Simulation summary

formula; space group; theory; volume [Å³ per atom]; measured
LiGaGe; F-43m; optB86b-vdW; 18.1; LiGaGe (P63mc): volume = 17.07 Å³/atom (diffraction)
willemite-II trisilicon tetranitride; I-43d; DFT (PBEsol); 9.6; Si3N4 (P63/m): volume = 10.39 Å³/atom (150 K, diffraction)